Crystal & Space group & Case & Theory & Remark & Result & measured \\
\hline
monoclinic mercuric oxide & C2/c, no. 15 & - & HSEsol & - & computed widest gap near the Fermi level 2.490 eV; computed gap between filled and empty levels 2.490 eV & HgO (Pnma): band gap = 2.2 eV \\
orthorhombic InAsS₃ & Pnma, no. 62 & Si_{As} defect, substitution level 1/8 & HSE06+D3(BJ) & doubtful: the cells may be in different spin or electronic states, so their differences needn't come from the stated change & computed widest gap near the Fermi level 0.789 eV; net spin moment of the cell 0.000 μB; largest spin moment on one atom 0.082 μB & - \\
orthorhombic ordered AlP₀.₇₅As₀.₂₅ & Amm2, no. 38 & P_{Al} (q = 0) defect (site 1 of 5), simulation box of 32 atoms & DD-PBE0 & - & computed widest gap near the Fermi level 0.793 eV; computed gap between filled and empty levels 0.280 eV & - \\
monoclinic Al₃Ga₃P₄As₂ & Pm, no. 6 & Sn_{As} defect (next to 1 Al and 3 Ga), substitution level 1/4 & TASK & - & computed widest gap near the Fermi level 1.041 eV; computed gap between filled and empty levels 0.000 eV & - \\
trigonal CBTS & P3₁21, no. 152 & Se_{S} defect (site 1 of 2), substitution level 1/12 & SG4 & - & computed widest gap near the Fermi level 0.445 eV; computed gap between filled and empty levels 0.445 eV & undoped BaCu2SnS4 (P3221): band gap = 1.88 eV (UV-vis diffuse reflectance) \\
anti-ReO3 copper nitride & - & Cl_{N} defect, substitution level 1/8 & r2SCAN & - & computed widest gap near the Fermi level 0.264 eV; computed gap between filled and empty levels 0.264 eV & undoped Cu3N (anti-ReO3, Pm-3m): optical gap = 1.92 eV (UV-vis absorption) \\
monoclinic potassium dichromate & C2/c, no. 15 & V_{Cr} (q = 0) defect, simulation box of 44 atoms & DD-RSH-CAM & - & computed widest gap near the Fermi level 4.713 eV; computed gap between filled and empty levels 4.713 eV; net spin moment of the cell 6 μB; largest spin moment on one atom 1.776 μB & - \\
monoclinic yttrium gallium oxide YGaO₃ & C2/c, no. 15 & - & HSE06 & - & computed widest gap near the Fermi level 5.059 eV; computed gap between filled and empty levels 5.059 eV & - \\
monoclinic zinc tantalum oxide Zn₃Ta₂O₈ & C2/c, no. 15 & - & mBEEF & - & computed widest gap near the Fermi level 4.324 eV; computed gap between filled and empty levels 4.324 eV & band gap = 4.5 eV (powder, UV-Vis diffuse reflectance) \\
monoclinic MgCaAsO₄F & C2/c, no. 15 & P_{O} defect (3-fold site), x_P = 12.5% & evGW@r2SCAN & doubtful & computed widest gap near the Fermi level 3.176 eV & - \\
trigonal Pt₂Hf₂S₃Se₅ & P3m1, no. 156 & - & HISS & - & computed widest gap near the Fermi level 0.966 eV; computed gap between filled and empty levels 0.966 eV & - \\
trigonal lead cobalt fluoride PbCo₂F₆ & P3̄1m, no. 162 & - & B1WC & doubtful & computed widest gap near the Fermi level 3.672 eV; computed gap between filled and empty levels 3.672 eV & - \\
MgZn7O8 & C2/m & Cd substituting for Zn (site 1 of 4), 1 in 21 & r2SCAN-L & - & computed widest gap near the Fermi level 1.373 eV; computed gap between filled and empty levels 1.373 eV & - \\
magnesium metasilicate ilmenite & - & Hf_{Mg} defect, substitution level 1/14 & AM05 & - & computed widest gap near the Fermi level 5.875 eV; computed gap between filled and empty levels 0.000 eV & undoped MgSiO3 (enstatite, Pbca): band gap = 8.8 eV (300 K, normal-incidence specular reflectance) \\
triclinic thallium antimony sulfide & - & P_{S} defect (site 4 of 4), substitution level 1/16 & BLYP & - & computed widest gap near the Fermi level 0.626 eV; computed gap between filled and empty levels 0.000 eV & undoped TlSbS2 (P-1): band gap = 1.54 eV (300 K, indirect, electroabsorption) \\
monoclinic CaK₃HP₂O₈ & C2/m, no. 12 & - & AM05 & - & computed widest gap near the Fermi level 5.271 eV; computed gap between filled and empty levels 5.271 eV & - \\
orthorhombic strontium carbonate & Ama2, no. 40 & Ge_{C} defect, substitution level 1/6 & HSE06 & doubtful: the cell isn't fully relaxed & computed widest gap near the Fermi level 5.694 eV; computed gap between filled and empty levels 5.694 eV & - \\
trigonal magnesium niobium oxide Mg₃Nb₆O₁₁ & P3̄m1, no. 164 & Co_{Nb} defect, substitution level 1/12 & DD-r2SCANH & - & computed widest gap near the Fermi level 1.076 eV; computed gap between filled and empty levels 1.076 eV; net spin moment of the cell 2 μB; largest spin moment on one atom 2.214 μB & - \\
BaSrTiS4 & P21/m & - & TASK & - & computed widest gap near the Fermi level 2.961 eV; computed gap between filled and empty levels 2.961 eV & - \\
tetragonal magnesium mercury zinc selenide Mg₂HgZnSe₄ & I4̄2m, no. 121 & - & M08-SO & - & computed widest gap near the Fermi level 3.624 eV; computed gap between filled and empty levels 3.624 eV & - \\
tetragonal cesium ytterbium chloride Cs₂YbCl₄ & I4/mmm, no. 139 & V_{Cl} (q = 0) defect (next to 1 Yb), simulation box of 35 atoms & HSE06 & doubtful; 4f levels left out & computed widest gap near the Fermi level 5.059 eV & - \\
scheelite-type LuVO4 & I41/a & Sr substituting for Lu, 1 in 4 & PBEsol & - & computed widest gap near the Fermi level 2.628 eV; computed gap between filled and empty levels 0.000 eV & LuVO4 (I41/amd): optical gap = 3.76 eV (at an unstated temperature, by optical absorption, on a single crystal) \\
monoclinic indium vanadate & C2/m, no. 12 & Te_{In} defect (site 1 of 2), x_Te = 12.5% & HSE06 & - & computed widest gap near the Fermi level 2.280 eV; computed gap between filled and empty levels 1.462 eV; net spin moment of the cell 1 μB; largest spin moment on one atom 0.160 μB & - \\
Mo2SSe2Te & P3m1 & Cl substituting for Se (site 1 of 2), 12.5% Cl & HSE06 & - & computed widest gap near the Fermi level 0.464 eV; computed gap between filled and empty levels 0.000 eV & - \\